Calculated properties

trirutile CoTa2O6; DFT (r2SCAN); volume 11.4 Å³/atom [experiment: volume 11.43 Å³/atom (diffraction)]
Zn2PN3 [Cmc21]; r2SCAN+rVV10; volume 10.4 Å³/atom